DFT results

Q: What does DFT (r2SCAN) give for distrontium diphosphate [C2/m, monoclinic] (remark: doubtful)?
A: The harmonic average of the effective mass of holes over crystal directions is 2.755 m_0.

Task: estimate the MACE-MPA-0 (machine-learned potential) result for LaNi4Zn [Cmmm].
Answer: bulk modulus K 116 GPa

Q: What does DFT (PBEsol) give for Cu2MgAu [P4/mmm]?
A: The formation energy per atom is -0.21 eV/atom.

Q: What does DFT (r2SCAN) give for dibarium nitride [P4/nmm, tetragonal]?
A: The density is 3.526 g/cm³, the mean nearest-neighbour distance is 2.467 Å, the length of lattice vector a is 5.124 Å, the cell parameter along the c axis is 10.35 Å and the mean distance between the nitrogen site and the 5 closest atoms is 2.694 Å.

Q: What does CAM-B3LYP+SOC give for K$_2$ThCu$_2$S$_4$ [C2/m, monoclinic]?
A: The calculated minimum direct energy gap is 4.810 eV.
In the lab, it shows a band gap of 2.17 eV (optical measurement).

Q: What does PBEsol+DMFT give for Ti$_2$IrSi$_2$ [Immm, orthorhombic]?
A: The largest local d moment surviving at long times in the paramagnet is 0.155 μB, the largest instantaneous d-shell magnetic moment is 1.637 μB and the quasi-particle mass in units of the bare band mass is 1.139.

Task: estimate the HISS result for NiNaCl3 [R-3] (remark: doubtful).
Answer: m$_e$* 3.74 m_0

Task: estimate the DFT (PBEsol) result for InGa$_3$Al$_3$Sb$_7$ [R3m, rhombohedral].
Answer: bulk modulus K 51 GPa

Task: estimate the TM result for ZrNiB$_4$ [Cmmm, orthorhombic].
Answer: average DOS within approximately ±0.4 eV of the Fermi level 0.301 states/eV per atom

Task: estimate the r2SCAN+D4 result for RbNaCdTe$_2$ [I-4m2, tetragonal].
Answer: atomic volume 34.6 Å³/atom

Q: What does hybrid DFT (HSE06) give for SnGeSeTe [R3m] (-1.5% biaxial strain in the (0001) plane)?
A: The calculated band gap is 0.41 eV.

Task: estimate the r2SCAN+D3(BJ) result for cubic zinc telluride (shear strain of +3% between the [110] and [001] directions).
Answer: strain energy per atom 2.756 meV atom⁻¹ and shear stress 1.063 GPa

Task: estimate the MS1 result for Cs$_2$TiIBr$_4$Cl [I4mm, tetragonal].
Answer: atomic volume 38.6 Å³/atom

Task: estimate the r2SCAN+D3(BJ) result for ZrTaS$_4$ [Cm, monoclinic].
Answer: atomic volume 20.9 Å³/atom

Task: estimate the DFT (r2SCAN) result for Ru$_3$Rh$_2$Al$_5$ [P2/m, monoclinic].
Answer: atomic volume 13.2 Å³/atom

Task: estimate the PET-OMat-S (machine-learned potential) result for V$_2$GaC MAX phase (under uniaxial strain of +1.2% in the [11-20] direction) (remark: without LO-TO splitting).
Answer: highest-frequency Γ mode without LO–TO splitting 683 1/cm

Task: estimate the HSE06+D3(BJ) result for Zr2Sn2PtS10 [P-3m1].
Answer: m$_e$* 0.62 m_0

Q: What does r2SCAN+D3(BJ) give for Na$_2$CaCl$_4$ [C2/m, monoclinic]?
A: The total (electronic + ionic) dielectric constant is 5.4.

Task: estimate the SCAN+rVV10 result for Ga4PNSb2 [Amm2].
Answer: formation energy per atom 0.00 eV/atom

Task: estimate the rVV10 result for ZrHfSe2Te2 [P2/m].
Answer: softest optical mode frequency at q = 0 (negative if unstable) 38.26 1/cm

Q: What does DFT (r2SCAN) give for BaSrAuO$_2$I [C2/m, monoclinic]?
A: The harmonic average of the effective mass of holes over crystal directions is 4.605 m_0, the highest Gamma-point phonon wavenumber of the calculated cell is 586.7 1/cm and the ΔE$_{mix}$ vs. R-3m Ba$_2$AuO$_2$I and R-3m Sr$_2$AuO$_2$I is 5.564 meV atom⁻¹.

Q: What does TM give for Cs$_2$Al$_2$As$_2$S [C2/m, monoclinic]?
A: The m$_e$* is 0.38 m_0.

Q: What does HSE12s give for W$_2$Ga [I4/mcm, tetragonal]?
A: The softest optical mode frequency at q = 0 (negative if unstable) is 92.16 1/cm.

Q: What does DFT (r2SCAN) give for Cd$_4$PbTe$_5$ [R3m, rhombohedral]?
A: The formation energy per atom is -0.50 eV/atom.

Q: What does MACE-MPA-0 (machine-learned potential) give for MgLa2HfO6 [C2/m]?
A: The bulk modulus K is 133 GPa.

Task: estimate the PBEsol+D3 result for SrMg$_2$Bi$_2$ [I4/mmm, tetragonal] ((001) in-plane biaxial strain of +1%) (remark: without LO-TO splitting).
Answer: highest-frequency Γ mode without LO–TO splitting 258 1/cm

Task: estimate the DFT (PBEsol) result for WTi [Fd-3m, cubic].
Answer: average DOS within approximately ±0.2 eV of the Fermi level 1.516 states/eV per atom, direction-averaged Drude plasma frequency 7.208 eV and direction-averaged ρλ 4.464 10⁻¹⁶ Ω m²

Task: estimate the DFT (r2SCAN) result for Ca$_6$Se$_3$O$_2$ [C2/m, monoclinic] (under biaxial strain of +1% in the (001) plane, other dimensions fixed) (remark: without LO-TO splitting).
Answer: highest-frequency Γ mode without LO–TO splitting 302 1/cm

Task: estimate the MACE-MPA-0 (machine-learned potential) result for VW$_2$ [I4/mmm, tetragonal] (shear strain of +3% between the [001] and [110] directions).
Answer: softest optical mode frequency at q = 0 (negative if unstable) 154.8 1/cm

Q: What does DFT (PBEsol) give for RhSi$_2$ [Fm-3m, cubic]?
A: The atomic volume is 14.9 Å³/atom.

Q: What does PET-OMat-S (machine-learned potential) give for MnP-type palladium monosilicide [Pnma, orthorhombic] (under uniaxial strain of -2.4% in the [001] direction) (remark: without LO-TO splitting)?
A: The highest-frequency Γ mode without LO–TO splitting is 371 1/cm.

Task: estimate the PET-OMAD-S (machine-learned potential) result for AgTeO [P1, triclinic].
Answer: atomic volume 19.1 Å³/atom